Computed values

PBE run on corundum-type gallium sesquioxide finished: CBM effective mass = 0.21 m_e [lab value: Ga2O3 (alpha (corundum, rhombohedral), R-3c): electron mass = 0.316 m_e (film, along c, infrared ellipsometry)]
WC run on Cl3K2Na [I4/mmm], (001)-plane biaxial strain: -1% finished: CBM effective mass = 0.44 m_e
r²SCAN run on Al3InN4 [I4/mmm] (remark: doubtful) finished: CBM effective mass = 0.34 m_e
TPSS run on K4P2Zn [C2221] finished: CBM effective mass = 0.26 m_e
PBE run on NaLiTaNbO6 [R3] finished: CBM effective mass = 1.19 m_e
PBE run on ordered Ge0.7Si0.3 [R3m], at 1 GPa (remark: doubtful) finished: CBM effective mass = 0.16 m_e
revPBE+D3(BJ) run on Br3PbTl [Pm-3m] finished: CBM effective mass = 0.18 m_e
PBEsol+D3(BJ) run on SrMg2Bi2 [P-3m1] finished: CBM effective mass = 0.03 m_e
LDA run on Pb2ZrTiO6 [Imm2] (remark: doubtful: the cell's symmetry or starting geometry may have kept it from a lower structure) finished: CBM effective mass = 0.83 m_e
PBEsol run on Mg2GeSiO6 [Cc] finished: CBM effective mass = 0.43 m_e
PBEsol run on In2Sc3Al3N8 [Pm], on the lattice of In2Ga3Al3N8 finished: CBM effective mass = 0.33 m_e
PBEsol run on YNbO4 (yttrium orthoniobate) [P21/c] (remark: doubtful) finished: CBM effective mass = 0.66 m_e
PBE run on KO6ScSn2 [P4/mmm] finished: CBM effective mass = 0.21 m_e
PBEsol run on cubic SrHfO3 [Pm-3m], at 2 GPa finished: CBM effective mass = 0.46 m_e
revTPSS run on Al2BaHfO6 [P4/mmm], at 10 GPa finished: CBM effective mass = 0.50 m_e
r²SCAN run on LiCoOSe [R3m] finished: CBM effective mass = 2.10 m_e
LAK run on B3O6Sc [C2] (remark: doubtful) finished: CBM effective mass = 2.55 m_e
PBEsol run on La2F3Br3 [P-6] finished: CBM effective mass = 1.41 m_e
PBE run on β-AlGaO3, (010)-plane biaxial strain: -1.2% finished: CBM effective mass = 0.32 m_e
PBEsol run on AlCu4In3O8 [P2/m], at 4 GPa finished: CBM effective mass = 0.51 m_e
rev-vdW-DF2 run on B12C2Ge [Cm], [001] axis strained uniaxially by -2.4% finished: CBM effective mass = 0.46 m_e
mBJ run on Ba2PbSn3O9 [P4/mmm], at 7.5 GPa finished: CBM effective mass = 0.31 m_e
r²SCAN run on GeO6SiTi [P2], [010] axis strained uniaxially by -1% finished: CBM effective mass = 3.19 m_e
PBE+D3(BJ) run on Ga3LuO6 [Cm], (010)-plane biaxial strain: -1.2% finished: CBM effective mass = 0.26 m_e
SCAN run on matlockite-type FIPb finished: CBM effective mass = 0.43 m_e
LDA run on Sc3GaAlN5 [Cm] finished: CBM effective mass = 0.37 m_e
PBEsol run on AlGa2N3 [Cm], (100)-plane biaxial strain: +1.5% finished: CBM effective mass = 0.21 m_e
PBE run on Mg2SSe [P4/mmm], +1.5% uniaxial strain along [110], other dimensions held (remark: doubtful) finished: CBM effective mass = 0.31 m_e
PBE run on BiGa2SbTe6, 2D sheet, strained +1.5% along both in-plane axes finished: CBM effective mass = 0.21 m_e
PBEsol run on Cd6SeTe5 [P3m1] finished: CBM effective mass = 0.05 m_e
GFN1-xTB (tight binding) run on C4Si3Zr [R3m] finished: CBM effective mass = 4.27 m_e
PBE run on ZnTlGaO4 [R3m], +2% uniaxial strain along [11-20], other dimensions held (remark: doubtful: the gap is so narrow that the bands may be inverted) finished: CBM effective mass = 0.10 m_e